Simulation summary

Crystal; Symmetry; System; Theory; Remark; Static relative permittivity; lab value
Li6SbO5I; F-43m; -; r2SCAN meta-GGA; -; 9.0; -
layered hexagonal MgMoN2; -; under uniaxial strain of +2% in the [0001] direction; GGA-PBEsol; -; 15.8; -
monoclinic MgCd3S3Se; Cm; -; r2SCAN meta-GGA; -; 8.5; -
LiAuAl2S4; I-4; -; GGA-PBEsol; -; 8.8; -
triclinic Ag4Zn2Si2Se3S5; P1; under uniaxial strain of +4.5% in the [100] direction; GGA-PBEsol; doubtful; 10.3; -
tetragonal ScCuOSe; P4/nmm; -; GGA-PBEsol; -; 30.1; -
triclinic Cu4Zn2Si2Se5S3; P1; sheared by +4.5% between the [001] and [100] axes; GGA-PBEsol; doubtful; 10.9; -
orthorhombic GaSc4N5; Imm2; -; GGA-PBEsol; -; 12.8; -
tetragonal FrInO2; I-42d; uniaxial [100] strain of +2%, laterally clamped; r2SCAN meta-GGA; -; 13.8; -
Mg2V2O7; P-1; -; GGA-PBEsol; -; 12.6; static permittivity = 10.5 (polycrystal, microwave dielectric measurement)
InSiO3; P-31m; -; DFT-LDA; -; 8.0; -
SrThBr6; R-3; -; GGA-PBEsol; -; 7.9; -
YTlSe2; P63/mmc; -; GGA-PBEsol; -; 21.9; -
Na2YInO4; P2/m; -; r2SCAN meta-GGA; -; 12.0; -
rhombohedral CsInS2; R-3m; -; GGA-PBEsol; -; 14.1; -
cubic NaLaOsH6; F-43m; -; r2SCAN meta-GGA; -; 11.8; -
RbKS5; Cm; -; GGA-PBEsol; -; 6.3; -
tetragonal CuAl3As2Se2; P-4m2; -; GGA-PBEsol; doubtful; 11.0; -
rhombohedral La3Se2SF3; R32; using the Y3Se2SF3 cell parameters; r2SCAN meta-GGA; -; 13.6; -
tetragonal Cs2PbCl5Br; I4mm; -; GGA-PBEsol; doubtful; 7.4; -
tetragonal YCuOSe; P4/nmm; 10 GPa; N12; -; 15.7; -
Fr2CaCl4; I4/mmm; -; GGA-PBEsol; -; 8.6; -
sphalerite zinc telluride; -; sheared by +4.5% between the [110] and [001] axes; GGA-PBEsol; doubtful; 11.6; unstrained ZnTe (zincblende, F-43m): static permittivity = 10.3
monoclinic Sr6Se3TeS2; C2/m; -; GGA-PBEsol; -; 12.4; -
rhombohedral MgCdZn2S4; R3m; -; GGA-PBEsol; -; 8.8; -
rhombohedral BeCd2ZnSe4; R3m; -; GGA-PBEsol; doubtful; 10.7; -
Zn3Al2Te6; R3; -; GGA-PBEsol; -; 11.1; -
HgZn4S5; I-4m2; -; r2SCAN+D4; -; 11.8; -
orthorhombic sodium disulfide; Cmce; -; GGA-PBEsol; -; 9.7; -
orthorhombic Ca3MgO4; Cmmm; uniaxial [001] strain of +1.6%, laterally clamped; GGA-PBEsol; -; 20.8; Ca3MgO4 (alloy, Fm-3m): static permittivity = 10 (film, 15 nm, capacitance-voltage)
BaO; F-43m; -; DFT-LDA; -; 9.2; BaO (Fm-3m): static permittivity = 34 (dielectric measurement up to radio frequencies)
Li2RbPSe3S; Cm; -; r2SCAN meta-GGA; -; 7.4; -